Calculated properties

When ScPb2NbO6 (space group Pmm2) (+0.8% uniaxial strain along [010]) is calculated with PBEsol (remark: doubtful), the CBM effective mass is 0.93 mₑ.

We ran MACE-MPA-0 (machine-learned potential) on Ga2AlPAs2 (space group Pm, No. 6) and found that its arithmetic mean of the Voigt and Reuss shear moduli is 38.27 GPa, its Young's modulus E in the Hill approximation is 98.52 GPa, its Hill-averaged Poisson ratio is 0.287, its estimated Vickers hardness (empirical correlation) is 5.779 GPa, its vL (polycrystal) is 5.490 km/s and its shear sound speed (polycrystalline) is 3.000 km/s.

We ran optB88-vdW on ReSSe (space group P6_3mc, No. 186) and found that its C33 is 63.05 GPa and its C44 is 17.88 GPa.

When Cs6ZnSnS6 (space group Cm, No. 8) is calculated with PBEsol, the CBM effective mass is 0.42 mₑ.

We ran PBE on Si3Ge2Sn (space group P3m1, No. 156) (+2% [1-100] uniaxial strain) and found that its cell parameter a is 4.114 angstrom, its unit-cell parameter c is 9.986 angstrom, its calculated density is 4.002 g cm⁻³, its average distance from each atom to its closest neighbor is 2.454 angstrom, its shortest Ge–neighbor distance in the first coordination shell is 2.405 angstrom and its distance from germanium to the furthest atom in its first coordination sphere is 2.586 angstrom.

We ran rigid-ion Morse (force field) on MgNiO2 (space group R-3m) and found that its minimum optical phonon frequency ω_min at the Γ point (imaginary modes negative) is 209.6 1/cm.

When MnSnNP (space group P3m1, No. 156) (+0.5% [1-100] uniaxial strain) is calculated with PBEsol, the net magnetization is 0.48 Bohr magnetons per atom.

When ordered CdS0.625Se0.375 (space group Pm, No. 6) (+0.5% [001] uniaxial strain) is calculated with LDA, the E_strained − E_unstrained is 0.085 meV/atom and the σ (uniaxial, tension positive) is 0.257 GPa.

When Ge3N4 (Fd-3m) is measured, the highest zone-centre phonon is 856 cm⁻¹ (powder, Raman spectroscopy). We ran PBEsol on β-Ge3N4 (space group P63/m) (started as P63) (remark: without LO-TO splitting) and found that its highest Γ-point phonon frequency is 890 1/cm.

When MgCd2SeTe2 (space group P3m1, No. 156) is calculated with GLLB-SC, the CBM effective mass is 0.13 mₑ.

We ran MACE-MPA-0 (machine-learned potential) on Sr2ZrNbO6 (space group Pmm2, No. 25) and found that its volume is 14.2 Å³ per atom.

When NiPd (space group R-3m) is calculated with PW91, the net magnetization is 0.52 Bohr magnetons per atom.

We ran MACE-MPA-0 (machine-learned potential) on Hf5Si4N (space group R-3m, No. 166) and found that its arithmetic mean of the Voigt and Reuss shear moduli is 48.05 GPa, its Young's modulus E in the Hill approximation is 129.5 GPa, its C11 is 180.9 GPa, its C12 is 106.6 GPa, its C13 is 126.9 GPa and its C33 is 202.6 GPa.

When a 2D slab of copper tungsten sulfide (uniaxial strain of +4% in the sheet plane, transverse to the shortest primitive vector, no Poisson relaxation) is calculated with PET-OMat-S (machine-learned potential), the E_strained − E_unstrained is 10.54 meV/atom and the σ2D (uniaxial, tensile positive) is 1.894 N/m.

When Ge5SiP6 (space group Cm, No. 8) (+2.4% [100] uniaxial strain) is calculated with PBE+D3(BJ), the CBM effective mass is 0.31 mₑ.

We ran PBEsol on wurtzite indium(III) nitride (space group P6_3mc, No. 186) and found that its minimum optical phonon frequency ω_min at the Γ point (imaginary modes negative) is 78.84 1/cm.

When LaAgOSe (space group P3m1) (on the lattice of LaAgOTe) is calculated with r2SCAN, the calculated energy band gap is 0.00 eV.

We ran SevenNet-0 (machine-learned potential) on sodium tetrafluoroscandate (space group R-3m, No. 166) (remark: without LO-TO splitting) and found that its highest Γ-point phonon frequency is 455 1/cm.

We ran PBEsol on TiReFeRh (space group P4mm, No. 99) and found that its DOS within ~0.2 eV of EF is 0.820 states/eV per atom, its average Fermi velocity is 2.577 10⁵ m/s, its spin polarization near the Fermi level is -27.82 % and its largest atomic spin magnetic moment is 1.551 μB.

We ran PBE on CsO3Cl (space group Pmn2_1, No. 31) (biaxially strained by +3% in the (100) plane) and found that its CBM effective mass is 1.71 mₑ.

When titanium orthosilicate (space group F-43m, No. 216) is calculated with PBEsol, the arithmetic mean of the Voigt and Reuss shear moduli is 25.68 GPa, the Young's modulus E in the Hill approximation is 71.76 GPa, the C11 is 138.6 GPa, the C12 is 104.6 GPa and the C44 is 33.92 GPa.

We ran PBE on InGaNAs (space group R3m) (+1.5% shear strain between [0001] and [1-100]) and found that its average distance from each atom to its closest neighbor is 2.157 angstrom, its shortest N–neighbor distance in the first coordination shell is 1.963 angstrom and its distance from nitrogen to the furthest atom in its first coordination sphere is 1.963 angstrom.

When TaWSe4 (space group Pmmn) (+2% uniaxial strain along [001], other dimensions held) is calculated with PBE+D3(BJ), the E_strained − E_unstrained is 3.978 meV/atom and the σ (uniaxial, tension positive) is 3.187 GPa.

When TaW3S4Se4 (space group P3m1, No. 156) (-1.5% [1-100] uniaxial strain) is calculated with LDA, the calculated energy band gap is 0.00 eV.

When GaAlO3 (alloy, R-3c) is measured, the band gap is 6.45 eV (film, XPS energy-loss onset). When GaAlO3 (space group R-3) (+1.5% biaxial strain in the (0001) plane, other dimensions held) is calculated with HSE06@PBE, the calculated energy band gap is 5.07 eV.

We ran PBE on NaCl-type barium sulphide (-1% [001] uniaxial strain) and found that its E_strained − E_unstrained is 0.975 meV/atom and its σ (uniaxial, tension positive) is -0.907 GPa.

When WRu3O8 (space group P2/m, No. 10) (biaxially strained by +1.5% in the (001) plane) is calculated with PET-MAD-S 1.6 (machine-learned potential), the E_strained − E_unstrained is 2.959 meV/atom and the mean in-plane stress σ∥ (positive = tensile) is 3.079 GPa.

When Ta3VO10 (space group Pm, No. 6) (-1% [100] uniaxial strain) is calculated with PBE, the volume is 13.7 Å³ per atom.

When Ba2SrSn3O9 (space group P-3m1, No. 164) is calculated with LDA (remark: doubtful: it includes the strain energy of another functional's geometry), the E_f is -2.54 eV per atom.

We ran PBEsol on BaSrHf2O6 (space group P4/mmm) (+1.6% biaxial strain in the (110) plane) and found that its mean in-plane stress σ∥ (positive = tensile) is 5.158 GPa.

We ran LDA on ordered Hf0.5Zr0.5N (space group P-6m2, No. 187) (biaxially strained by -1.6% in the (0001) plane) and found that its perpendicular strain ε⊥ along the (0001) normal is 0.887 %.

When a 2D slab of LiO4Cl is calculated with PBE+D3(BJ), the valence band maximum below the vacuum level is 7.94 eV.